MnRuAs (manganese ruthenium arsenide) (space group P-62m), at 6 GPa by PBEsol => volume per atom 14 A^3/atom; vs measured: MnRuAs (P-62m) at ambient pressure: volume = 14.76 Å³/atom (diffraction)
CrNiSe2 (space group P-3m1) by r2SCAN => volume per atom 17 A^3/atom
Ti₃CoSi₈ (titanium cobalt silicide) (space group Pm-3m) by PET-OMat-S (machine-learned potential) => volume per atom 16 A^3/atom
Al₂AsP (space group R3m) by PBE+D3(BJ) => volume per atom 21 A^3/atom
Hf₂ZrTi₂N₅ (hafnium zirconium titanium nitride) (space group R3m) by PET-OMat-S (machine-learned potential) => volume per atom 11 A^3/atom
Al4SbP3 (space group P-43m) by GFN1-xTB (tight binding) => volume per atom 22 A^3/atom
HfV₃Se₈ (hafnium vanadium selenide) (space group P1) by MACE-MPA-0 (machine-learned potential) => volume per atom 21 A^3/atom
BaCaTi₂O₆ (barium calcium titanium oxide) (space group R3m) by PBE => volume per atom 13 A^3/atom
Rh2NiCu2Al5 (space group C2/m), +1.6% uniaxial strain along [010] by PBEsol => volume per atom 14 A^3/atom
ZrHf₂GeO₈ (space group P-4m2), at 1.5 GPa by PBE => volume per atom 11 A^3/atom
KCu₄Se₃ (potassium copper selenide) (space group P4/mmm), +2.4% uniaxial strain along [100] by MACE-MPA-0 (machine-learned potential) => volume per atom 21 A^3/atom
Zn2TiSnO6 (space group R3) by PBEsol => volume per atom 11 A^3/atom